Calculated properties

Crystal	Symmetry	System	Theory	Remark	Result	measured
Ag2SbS3	Imm2	(100) surface, 9.2 Å film	r2SCAN	-	E_vac − E_VBM 5.74 eV	-
NaCl-type lanthanum monosulfide	-	neutral La vacancy defect, periodic cell with 32 atoms	r2SCAN	-	DOS within ~0.4 eV of EF 0.514 states/eV per atom	-
LaPtSb	P6_3mc	neutral Sb vacancy defect, periodic cell with 24 atoms	LDA	-	DOS within ~0.4 eV of EF 0.354 states/eV per atom	-
InSnI3	Cmcm	Br-on-I substitution (site 2 of 2), 1 out of 18	HSE06	-	computed widest gap in the density of states around EF 2.153 eV; computed energy of the lowest unoccupied state relative to the highest occupied state 2.153 eV	-
Cu4In3AlSe8	P1	Zn substituting for In (site 1 of 3), 1 in 6	MACE-MPA-0+D3(BJ) (machine-learned potential)	-	ΔE_sub -0.18 eV	-
ScOI	-	Br substituting for I (2-fold site) in a sheet, 12.5% Br	r2SCAN	doubtful	electron affinity χ 3.78 eV	-
Zr2TiMoC4	C2/m	neutral Ti vacancy defect, periodic cell with 32 atoms	r2SCAN	-	average outward breathing displacement of the defect's nearest neighbours 0.102 Å; largest displacement of a host atom 0.151 Å	-
SnPbGe6Se6Te2	Pm	-	B1WC	doubtful: it includes the strain energy of another functional's geometry	formation energy referenced to the R3m phases of SnGe3Se3Te and PbGe3Se3Te -1.072 meV/atom	-
chalcopyrite CdSnAs2	I-42d	S substituting for As, 1 in 20	SevenNet-0 (machine-learned potential)	-	ΔE_sub -0.56 eV	-
ordered Sn0.4Ge0.6Se0.2Te0.8	R3m	-	HSE06	-	computed minimum direct energy gap 0.809 eV	-
Li2PdBr6	P-31m	-	LDA	without LO-TO splitting	highest Γ-point phonon frequency 303 cm⁻¹	-
Zr4CoGa	P4/mcc	neutral Zr-on-Ga antisite defect, 24-site supercell, all Δμ = 0 relative to the elemental phases	r²SCAN+rVV10	-	formation energy E_f 2.00 eV	-
Pt3Cu7 (0 1 0)	C2/m	7.5 Å thick film	optPBE-vdW	-	DOS within ~0.2 eV of EF 0.439 states/eV per atom	-
ordered Ba2.5Sr0.5S2O	C2/m	-	HSE06	doubtful: the cell and its end members may not have kept one structure	formation energy referenced to the C2/m phases of Ba5SrO6 and Ba5SrS6 96.77 meV/atom	-
niobium monosulfide	P3m1	-	r2SCAN	-	unit cell dimension a 3.297 Å; c-axis lattice parameter 3.313 Å	-
Sr2SiS4	P2_1/m	-	DD-r²SCANH	-	computed widest gap in the density of states around EF 4.811 eV; computed energy of the lowest unoccupied state relative to the highest occupied state 4.811 eV	band gap = 4.35 eV (monoclinic P21/m, powder, diffuse reflectance)
Cs2ThCl6 (1 1 1)	Fm-3m	18.5 Å thick film	PBEsol	-	E_vac − E_VBM 7.07 eV	-
BaSe2S	P-421m	Ca substituting for Ba, 1 in 8	evGW0@r²SCAN	-	computed widest gap in the density of states around EF 2.559 eV; computed energy of the lowest unoccupied state relative to the highest occupied state 2.559 eV	-
Ti5NiSb3	P6_3/mcm	Mg-on-Ti substitution (8-fold site), 1 out of 20	SevenNet-0 (machine-learned potential)	-	ΔE_sub 1.10 eV	-
keithconnite (Pd20Te7)	-	Ga-on-Pd substitution (site 1 of 4), 1 out of 20	HSE06	-	ΔE_sub -0.20 eV	-
Ba2LaRhO6	Fm-3m	-	HSE06	-	largest local spin magnetic moment μ_spin 1.195 μB	-
HfSn3S6Se2	Pm	neutral Se vacancy defect (site 2 of 2), periodic cell with 24 atoms	rVV10	doubtful	total spin moment ms of the cell 0.188 μB; largest local spin magnetic moment μ_spin 0.031 μB	-
Hf2MoGa5	I4/mmm	neutral Ga-on-Mo antisite defect, periodic cell with 32 atoms	r2SCAN	-	DOS within ~0.4 eV of EF 0.381 states/eV per atom	-
IrIn2	I4/mcm	(101) surface, 6.4 Å film	r2SCAN	-	average nearest-neighbor distance 2.678 Å; slab thickness d between the centres of the outermost atoms 4.942 Å; minimum interatomic distance 2.640 Å	-